Computed values

LDA gives Sc2HfSnC [P4/mmm] a volume of 17.4 Å³/atom.

rSCAN gives TaTiW$_2$ intermetallic [#225] a volume of 16.3 Å³/atom.

rVV10 predicts that Ge$_3$Sb$_2$Se$_2$Te$_4$ [#160] has a volume of 29.7 Å³/atom.

HSE06 predicts that InB3P2As2 [P3m1] has a volume of 15.8 Å³/atom.

PET-OMat-S (machine-learned potential) gives IrAuSn4 [P4/mmm] a volume of 23.9 Å³/atom.

r2SCAN gives LaAuSn intermetallic [#186] ((0001)-plane biaxial strain: -1%) a volume of 26.3 Å³/atom.

LDA gives Pb4SeTe3 [Cmmm] a volume of 31.0 Å³/atom.

Stillinger-Weber (force field) predicts that CdHg4Se3Te2 [Imm2] (+1.6% biaxial strain in the (001) plane) has a volume of 30.7 Å³/atom.

HSE06+D3(BJ) gives NbSO [#6] a volume of 15.8 Å³/atom.

MS-B86bl gives CdPbSrO$_2$ICl [#8] a volume of 26.2 Å³/atom.

HSE06 predicts that barium hafnium oxide (Ba$_4$Hf$_3$O$_{10}$) [#139] has a volume of 15.4 Å³/atom.

r2SCAN gives lutetium sulfide (Lu$_2$S$_3$) [#148] a volume of 24.5 Å³/atom.

SevenNet-l3i5 (machine-learned potential) predicts that LiAgGa2S4 [I-42m] (+1.2% biaxial strain in the (001) plane) has a volume of 21.3 Å³/atom.

r2SCAN predicts that lutetium nickel silicide (LuNi$_2$Si$_2$) [#139] (ε_[100] = +2%, uniaxial) has a volume of 14.4 Å³/atom.

Experimentally, LaGe (Cmcm) has a volume of 26.46 Å³/atom (diffraction). r2SCAN gives lanthanum germanide (LaGe) [#11] a volume of 27.1 Å³/atom.

Measurements on MgSiP2 (I-42d) find a volume of 20.65 Å³/atom (diffraction). PET-MAD-S 1.6+D3(BJ) (machine-learned potential) predicts that chalcopyrite MgSiP$_2$ [#122] has a volume of 20.6 Å³/atom.